Crystal; Space group; Case; Theory; Remark; Volume [Å³/atom]; experiment
hcp argon; P63/mmc; -; HSE06+D3; doubtful: two programs disagree under rVV10; 43; -
C8H12O4; P-1; under 6 GPa pressure; r2SCAN+D3(BJ); -; 7; C8H12O4 (P-1) at ambient pressure: volume = 8.83 Å³/atom (296 K, diffraction)
H2Na2Te; C2/c; -; PBEsol+D3(BJ); -; 18; -
Te (tellurium); Pm-3m; under 1.5 GPa pressure; PET-OMAD-S (machine-learned potential); -; 30; Te (P3121) at ambient pressure: volume = 33.94 Å³/atom (diffraction)